r2SCAN0 predicts that Mg2Cd3SSe4 [R3m] (-0.75% biaxial strain parallel to (0001)) has a theoretical smallest direct gap of 2.961 eV.
r2SCAN+D3(BJ)-ATM predicts that the scandium copper sulfide ScCuS2 [P3m1] has a theoretical smallest direct gap of 1.744 eV. Experiment gives it a smallest direct gap of 2.3 eV (optical absorption).